Simulation summary

[SevenNet-l3i5 (machine-learned potential)] MoCo2Al [P4/mmm] (remark: doubtful: the cell is unstable against strain in DFT): Hill-averaged shear modulus GH = 31.95 GPa, Hill Young's modulus EH = 91.70 GPa, elastic tensor component C11 = 332.5 GPa, elastic tensor component C12 = 142.1 GPa, elastic tensor component C13 = 221.3 GPa, elastic tensor component C33 = 285.3 GPa
[MACE-MPA-0 (machine-learned potential)] Ge3N4 [P31c]: Hill-averaged shear modulus GH = 80.01 GPa, Hill Young's modulus EH = 205.9 GPa, elastic tensor component C11 = 270.5 GPa, elastic tensor component C12 = 108.5 GPa, elastic tensor component C13 = 99.19 GPa, elastic tensor component C33 = 294.7 GPa [experimental value: Ge3N4 (γ, spinel, Fd-3m): shear modulus 141 GPa (nanoindentation)]
[DFT (PBE)] B1 lithium chloride: Hill-averaged shear modulus GH = 23.29 GPa, Hill Young's modulus EH = 56.42 GPa, ν (Hill average) = 0.211, polycrystalline longitudinal sound velocity = 5.588 km s⁻¹, polycrystalline shear wave velocity = 3.383 km s⁻¹ [experimental value: shear modulus 19.26 GPa (rock salt, 295 K, Hill average of measured single-crystal constants, ultrasonic pulse), Young's modulus 47.97 GPa (NaCl structure, polycrystal, 298 K, Voigt-Reuss-Hill average of single-crystal constants, from single-crystal elastic constants), Poisson's ratio 0.248 (rock salt, 295 K, Hill average of measured single-crystal constants, ultrasonic pulse), longitudinal speed of sound 5.26 km/s (298 K), transverse speed of sound 3.052 km/s (rock salt, 295 K, Hill average of single-crystal constants, ultrasonic pulse)]
[PET-MAD-S 1.6 (machine-learned potential)] SeTiO4 [Cmmm]: Hill-averaged shear modulus GH = 70.52 GPa, Hill Young's modulus EH = 184.8 GPa, ν (Hill average) = 0.310, polycrystalline longitudinal sound velocity = 7.285 km s⁻¹, polycrystalline shear wave velocity = 3.820 km s⁻¹, ΘD (elastic) = 573.2 K